DFT results

CsReH₅P₃O₁₂ in No. 2 by HSE -> highest Re on-site moment magnitude within atom-centered spheres 0.79 Bohr magnetons
Fe₂Sr₃O₄Cl₂ in No. 139 by HSE -> highest Fe on-site moment magnitude within atom-centered spheres 3.43 Bohr magnetons [measured: ordered moment 2.82 μB (for Fe)]
PdNiKBr₆ in No. 5 by HSE -> highest Ni on-site moment magnitude within atom-centered spheres 1.65 Bohr magnetons, highest Pd on-site moment magnitude within atom-centered spheres 0.51 Bohr magnetons, highest Br on-site moment magnitude within atom-centered spheres 0.18 Bohr magnetons
NiCaBaF₆ in No. 163 by HSE -> highest Ni on-site moment magnitude within atom-centered spheres 1.76 Bohr magnetons
Ce3AmZr4O14 in R-3m by HSE -> highest Am on-site moment magnitude within atom-centered spheres 5.42 Bohr magnetons, highest Ce on-site moment magnitude within atom-centered spheres 0.94 Bohr magnetons
NiMgNaAtO₆ in No. 149 by HSE -> highest Ni on-site moment magnitude within atom-centered spheres 1.72 Bohr magnetons
Cr₂Sr₂O₇ in No. 12 by HSE -> highest Cr on-site moment magnitude within atom-centered spheres 0.77 Bohr magnetons
K2HgNpO6 in C2/m by HSE -> highest Hg on-site moment magnitude within atom-centered spheres 0.23 Bohr magnetons, highest O on-site moment magnitude within atom-centered spheres 0.15 Bohr magnetons, highest Np on-site moment magnitude within atom-centered spheres 0.12 Bohr magnetons